Simulation summary

With HSE03, we obtain for CdMnTe2 [Cm] (+1.5% uniaxial strain along [010]) a largest spin moment on one atom of 4.419 μB.
Calculations on orthorhombic Eu₃Pd₅Si [Imma] with PBE+U yield a largest spin moment on one atom of 6.740 μB.
Calculations on orthorhombic MnSnO₄ [Cmmm] with LDA+U yield a largest spin moment on one atom of 2.999 μB.
Calculations on rhombohedral MnSe [R3̄m] with r²SCAN yield a largest spin moment on one atom of 4.299 μB.
With PBE, we obtain for orthorhombic MgMnF₄ [Cmmm] (+2% strain applied along the [010] axis) a largest spin moment on one atom of 4.481 μB, an energy relative to the unstrained cell of 1.628 meV/atom and a uniaxial stress, positive in tension of 2.645 GPa.
Calculations on trigonal KVRe₂O₈ [P3̄m1] with r²SCAN yield a largest spin moment on one atom of 2.310 μB.
Calculations on tetragonal GdCuInO₄ [I4mm] (under an applied pressure of 2 GPa) with PBEsol yield a largest spin moment on one atom of 6.771 μB.
As measured, unstrained Li2MnO3 (C2/m) has an ordered moment of 2.296 μB (single crystal, for Mn, 10 K, single-crystal neutron diffraction). Calculations on layered Li2MnO3 [C2/m] (-3% biaxial strain in the (001) plane) with LDA yield a largest spin moment on one atom of 2.476 μB, an energy relative to the unstrained cell of 16.13 meV/atom and a mean in-plane stress, positive in tension of -10.94 GPa.
Calculations on tetragonal HgVSbO₄ [P4₃22] with PBE+U yield a largest spin moment on one atom of 0.000 μB.
With PBE+U, we obtain for monoclinic Sr₂Mn₃O₅ [C2/m] a largest spin moment on one atom of 4.510 μB.
With r²SCAN, we obtain for monoclinic TiHf₂NbO₈ [P2] (-0.75% strain applied along the [010] axis) a largest spin moment on one atom of 0.523 μB.
With PBE+U, we obtain for Eu2Ag2Cd [P4/mbm] a largest spin moment on one atom of 6.760 μB.